Computed values

* orthorhombic In4SbBi3 (Amm2, no. 38), +1.6% [010] uniaxial strain: DFT (PBE) D(E) averaged from about 0.2 eV below to about 0.2 eV above E_F 0.304 states/eV per atom
* trigonal AlIn2AsSb2 (P3m1, no. 156), biaxial ε_∥ = +3%, (0001) plane: DFT (r2SCAN) unit-cell parameter a 4.577 angstrom, c 10.71 angstrom, ρ 4.915 g/cm³, average nearest-neighbour interatomic distance 2.691 angstrom, smallest first-neighbour distance of aluminum 2.672 angstrom, d_max from Al to its first coordination shell 2.758 angstrom
* trigonal Pd3P2S8 (P-3m1, no. 164): PET-MAD-S 1.6+D3(BJ) (machine-learned potential) cell volume per atom 22.8 Å3/atom; vs measured: volume = 22.54 Å³/atom (diffraction)
* SbBN2 (P-3m1), +3% uniaxial strain along [0001]: DFT-LDA (remark: doubtful) electron band mass 0.56 mₑ
* columbite TiO2, +1% [001] uniaxial strain: DFT (PBEsol) calculated band-gap energy 2.61 eV; vs measured: TiO2 (Pbcn): band gap = 3.18 eV (powder, nanostructure, valence-loss EELS and UV-VIS diffuse reflectance)
* Nb2SeTe3, sheet, -0.8% uniaxial strain along a shortest lattice vector: DFT-LDA D(E) averaged from about 0.2 eV below to about 0.2 eV above E_F 0.922 states/eV per atom
* CuPt-ordered InGaSb2 (R3m), -2% biaxial strain in the (0001) plane: DFT-LDA cell volume per atom 29.9 Å3/atom
* orthorhombic Sn2NiCu5 (Amm2, no. 38): PET-OMat-S (machine-learned potential) cell volume per atom 14.1 Å3/atom
* cubic PtPd3 (Pm-3m, no. 221), with the lattice vectors of Fe3Pt: EAM (force field) speed of sound (longitudinal, polycrystalline) 6.073 km s⁻¹, v_t (polycrystal) 2.314 km s⁻¹, Debye temperature from elastic constants 342.0 K
* monoclinic Nb3ZrSi4 (Pm, no. 6): PET-MAD-S 1.6 (machine-learned potential) G_H 107.5 GPa, VRH-averaged elastic modulus E 267.9 GPa
* rhombohedral GeSi6C7 (R3m, no. 160): HSE06+D3(BJ) calculated E_g (direct) 4.103 eV
* hexagonal NbNaS2 (P6_3/mmc, no. 194), biaxial ε_∥ = +3%, (11-20) plane: DFT (PBEsol) E_strain 16.00 meV/atom, mean in-plane stress (negative in compression) 4.696 GPa